MACE-MPA-0+D3(BJ) (machine-learned potential) gives Y4As2Se3 (P-6m2, no. 187) an elastic constant C44 of 10.48 GPa, a νH of 0.367, a polycrystalline longitudinal elastic wave velocity vl of 3.743 km/s, a transverse sound velocity vt of the polycrystalline aggregate of 1.715 km/s and a θD^el of 191.7 K.

PET-OMAD-S (machine-learned potential) gives Zn2Cd2S3Se (P3m1, no. 156) an elastic constant C44 of 17.29 GPa.

MACE-MPA-0+D3(BJ) (machine-learned potential) gives InSc3YN5 (R3m, no. 160) an elastic constant C44 of 116.0 GPa.

MACE-MPA-0 (machine-learned potential) predicts that Sn7Ge3Pb2 (P3m1, no. 156) has an elastic constant C44 of 8.32 GPa.

MACE-MPA-0 (machine-learned potential) predicts that GaInS3 (R-3, no. 148) has an elastic constant C44 of 15.70 GPa, a νH of 0.376, a polycrystalline longitudinal elastic wave velocity vl of 4.885 km/s, a transverse sound velocity vt of the polycrystalline aggregate of 2.180 km/s and a θD^el of 266.9 K.

MACE-MPA-0 (machine-learned potential) predicts that Cd2Ni3Pd3N2 (P4mm, no. 99) (remark: doubtful: it relaxed to a cell whose proportions differ from the given one's by over 8%) has an elastic constant C44 of 28.69 GPa.

Stillinger-Weber (force field) predicts that Zn2HgS3 (P3m1, no. 156) has an elastic constant C44 of 21.99 GPa, a νH of 0.357, a polycrystalline longitudinal elastic wave velocity vl of 4.688 km/s, a transverse sound velocity vt of the polycrystalline aggregate of 2.212 km/s and a θD^el of 266.6 K.

SevenNet-0 (machine-learned potential) predicts that AlIn3O6 (R3, no. 146) has an elastic constant C44 of 59.84 GPa, a νH of 0.323, a polycrystalline longitudinal elastic wave velocity vl of 6.167 km/s, a transverse sound velocity vt of the polycrystalline aggregate of 3.151 km/s and a θD^el of 459.0 K.

PET-OMat-S (machine-learned potential) predicts that AlGaInSb3 (P3m1, no. 156) has an elastic constant C44 of 20.21 GPa, a νH of 0.277, a Vickers hardness HV from an empirical formula of 3.349 GPa, a polycrystalline longitudinal elastic wave velocity vl of 3.811 km/s, a transverse sound velocity vt of the polycrystalline aggregate of 2.117 km/s and a θD^el of 220.5 K.

PET-OMAD-S (machine-learned potential) gives InAuTeSe (R3m, no. 160) an elastic constant C44 of 24.99 GPa, a νH of 0.354, a polycrystalline longitudinal elastic wave velocity vl of 3.277 km/s, a transverse sound velocity vt of the polycrystalline aggregate of 1.559 km/s and a θD^el of 181.7 K.

SevenNet-0 (machine-learned potential) predicts that MgCdZn2S4 (P3m1) has an elastic constant C44 of 19.64 GPa, a νH of 0.333, a polycrystalline longitudinal elastic wave velocity vl of 4.927 km/s, a transverse sound velocity vt of the polycrystalline aggregate of 2.466 km/s and a θD^el of 292.2 K.

vdW-DF-cx predicts that MgSrGe (F-43m, no. 216) has an elastic constant C44 of 11.21 GPa, a νH of 0.285, a polycrystalline longitudinal elastic wave velocity vl of 4.112 km/s, a transverse sound velocity vt of the polycrystalline aggregate of 2.256 km/s and a θD^el of 244.6 K.

PET-OMat-S (machine-learned potential) gives GaTlTe2 (R-3m, no. 166) an elastic constant C44 of 9.83 GPa, a νH of 0.382, a polycrystalline longitudinal elastic wave velocity vl of 2.347 km/s, a transverse sound velocity vt of the polycrystalline aggregate of 1.026 km/s and a θD^el of 110.6 K. Experiment gives GaTlTe2 (TlSe type, I4/mcm) a Debye temperature of 155 K.

GGA-PBEsol predicts that CoMnC2O6 (R-3, no. 148) has an elastic constant C44 of 43.32 GPa, a highest spin magnetic moment among all atomic sites of 4.068 Bohr magnetons, a νH of 0.316, a polycrystalline longitudinal elastic wave velocity vl of 6.628 km/s, a transverse sound velocity vt of the polycrystalline aggregate of 3.438 km/s and a θD^el of 541.2 K.

PET-OMAD-S (machine-learned potential) predicts that wurtzite GaAs has an elastic constant C44 of 30.45 GPa, a νH of 0.262, a Vickers hardness HV from an empirical formula of 5.545 GPa, a polycrystalline longitudinal elastic wave velocity vl of 4.643 km/s, a transverse sound velocity vt of the polycrystalline aggregate of 2.636 km/s and a θD^el of 308.0 K. As measured, GaAs (F-43m) has a Knoop hardness of 731 kgf/mm² (298 K), a longitudinal speed of sound of 5.2 km/s (293 K) and a transverse speed of sound of 3.35 km/s (single crystal, 300 K, piezoelectrically active shear mode). As measured, GaAs (cubic, F-43m) has a Debye temperature of 344 K. As measured, GaAs (sphalerite, F-43m) has a Poisson's ratio of 0.29.

rev-vdW-DF2 predicts that hexagonal GaTe (P63/mmc) (remark: doubtful) has an elastic constant C44 of 8.92 GPa and a νH of 0.230.

PET-OMAD-S (machine-learned potential) gives HgMg2PAs (P3m1, no. 156) an elastic constant C44 of 24.44 GPa.

GGA-PBE predicts that NbAs (I4_1md, no. 109) has an elastic constant C44 of 80.58 GPa.

SevenNet-0 (machine-learned potential) gives wurtzite ZnO (P63mc) an elastic constant C44 of 34.86 GPa, a νH of 0.369, a polycrystalline longitudinal elastic wave velocity vl of 5.832 km/s, a transverse sound velocity vt of the polycrystalline aggregate of 2.655 km/s and a θD^el of 384.9 K. Measurements on it find a C44 of 42.5 GPa (at room temperature, on a single crystal), a Poisson's ratio of 0.358 (single crystal), a longitudinal speed of sound of 6400 m/s (hexagonal, point group 6mm, single crystal, extensional mode), a transverse speed of sound of 2.8 km/s (ZnO structure, polycrystal) and a Debye temperature of 419 K (298 K, from elastic constants, sound velocities).

PET-OMat-S+D3(BJ) (machine-learned potential) predicts that Ga4Se3S (R3m) has an elastic constant C44 of 9.92 GPa.

PET-OMat-S (machine-learned potential) gives Al2NP (P3m1, no. 156) an elastic constant C44 of 52.54 GPa, a νH of 0.281, a Vickers hardness HV from an empirical formula of 8.803 GPa, a polycrystalline longitudinal elastic wave velocity vl of 8.432 km/s, a transverse sound velocity vt of the polycrystalline aggregate of 4.652 km/s and a θD^el of 622.4 K.

PET-MAD-S 1.6 (machine-learned potential) gives Sr2CsAsI2 (P-6m2, no. 187) an elastic constant C44 of 14.29 GPa, a νH of 0.333, a polycrystalline longitudinal elastic wave velocity vl of 2.717 km/s, a transverse sound velocity vt of the polycrystalline aggregate of 1.359 km/s and a θD^el of 131.8 K.

MACE-MPA-0 (machine-learned potential) predicts that VKRb2O8 (I-42m, no. 121) has an elastic constant C44 of 12.36 GPa, a νH of 0.331, a polycrystalline longitudinal elastic wave velocity vl of 3.934 km/s, a transverse sound velocity vt of the polycrystalline aggregate of 1.977 km/s and a θD^el of 259.1 K.

SevenNet-l3i5 (machine-learned potential) predicts that Pd2BaPAs (P4mm, no. 99) has an elastic constant C44 of 16.53 GPa.